formula	symmetry	system	theory	remark	result	expt.
InAlTe2	Cm	-	HSE06	-	calculated band-gap energy 1.0 eV	-
RuCuAl2	P4/mmm	-	PBEsol	-	ΔEf -0.5 eV/atom	-
Nb3CrAl2Ge2	#156	-	PET-OMat-S (machine-learned potential)	not the ground state	minimum optical phonon frequency ω_min at the Γ point (imaginary modes negative) 27.61 cm-1	-
Ru2B3	#194	at 15 GPa	PET-MAD-S 1.6 (machine-learned potential)	-	mean atomic volume 9 Å³ per atom	Ru2B3 (P63/mmc) at ambient pressure: volume 9.36 Å³/atom (diffraction)